First-principles data

CaYAuSn(110) surface (F-43m), 5.2 Å film by optB88-vdW → calculated band gap 0.33 eV
RuCoAl2 (Cmmm) by HSE06 → volume 12.2 Å³ per atom
Sc2CuGa2 (C2/m) by PBEsol → density of states within about 0.2 eV of the Fermi level 0.662 states/eV per atom, shear modulus (Hill average) 53.44 GPa, Young's modulus (Hill average) 135.2 GPa, Poisson's ratio (Hill average) 0.266, longitudinal speed of sound in a polycrystal 5.475 km/s, transverse speed of sound in a polycrystal 3.094 km/s
Hf2IrNi3Si4 (P-4m2) by r²SCAN → lattice constant a 3.734 Å, lattice constant c 9.859 Å
Nb3VO8 (Pm) by HSE06 (remark: doubtful: it includes the strain energy of another functional's geometry) → energy of mixing from VO2 and NbO2 in the Pnma structure -106.6 meV/atom
CdTe (P42/mnm), (100) surface, 11.9 Å film by vdW-DF-cx → ionization potential 5.39 eV [experiment: CdTe (F-43m): ionisation energy = 5.7 eV]
Ag3Cu7 (P4/mmm) by LDA (remark: doubtful: it includes the strain energy of another functional's geometry) → energy of formation 0.05 eV per atom
Ni3Cu7(100) surface (C2/m), 12.4 Å film by PBEsol → density of states within about 0.2 eV of the Fermi level 0.701 states/eV per atom
Ag2SiTe3 (Cm) by r²SCAN → volume 30.5 Å³ per atom
Cu2ZnSiS2Te2 (Fmm2), As(Te), 1 in 8 by PBEsol → calculated gap between filled and empty levels 0.000 eV
MnAu5In (P4/mmm) by PBEsol → density of states within about 0.4 eV of the Fermi level 0.429 states/eV per atom, spin polarisation near the Fermi level -25.55 %, largest spin moment on one atom 3.997 μB, orbital moment of the most magnetic element -0.033 μB
HfPt4S2Se8 (Cm), isolated sheet, 1 layer by PET-OMat-S (machine-learned potential) (remark: doubtful: it includes the strain energy of another functional's geometry) → energy of formation -0.56 eV per atom
Hf5ZrC4N2 (C2/m) by SevenNet-l3i5 (machine-learned potential) → energy of formation -1.30 eV per atom
Ir4Zn3Si (I4/mmm) by r²SCAN → lattice constant a 4.205 Å, lattice constant c 12.01 Å
PdPtCo2Ge2 (P4mm) by HSE06 → density of states within about 0.4 eV of the Fermi level 0.223 states/eV per atom, spin polarisation near the Fermi level -19.22 %, largest spin moment on one atom 1.495 μB
MgHf5N6 (C2/m), (010) surface, 4.7 Å film by r²SCAN → surface energy 3.57 J/m²
ScTe (scandium monotelluride) (P63/mmc), S(Te) (site 2 of 2), 6.25% S by r²SCAN → lattice constant a 4.098 Å, lattice constant c 13.75 Å, mean distance from the doped site to its 6 nearest neighbours 2.667 Å, change in volume per atom -1.638 %
Pd8As2P(100) surface (C2/m), 6.7 Å film by HSE06 → density of states within about 0.2 eV of the Fermi level 0.301 states/eV per atom
HfZr2S2Te3Se (Cm) by rVV10 → energy of formation -1.17 eV per atom
BaGaSnH (P3m1) by PBEsol → volume 23.2 Å³ per atom
Au4Ag7Sb (C2/m), neutral V(Ag) (site 1 of 4), 36-atom cell, from the pure elements by MACE-MPA-0 (machine-learned potential) → defect formation energy 0.69 eV
Pd2CdIn5 (Amm2) by PBEsol (remark: doubtful: the cell and its end members may not have kept one structure) → energy of mixing from PdIn3 and PdCd3 in the Cmcm structure -4.556 meV/atom
cubic antiperovskite Ca3GeO (Pm-3m) by r²SCAN+rVV10 → calculated widest gap near the Fermi level 0.226 eV, calculated gap between filled and empty levels 0.226 eV [experiment: Ca3GeO (Imma): optical gap = 0.8 eV (from a Tauc plot for a direct gap, at room temperature, by diffuse reflectance, on a pressed powder)]
Pt2Pd12CdAg (I4/mmm) by r²SCAN-L → density of states within about 0.4 eV of the Fermi level 1.401 states/eV per atom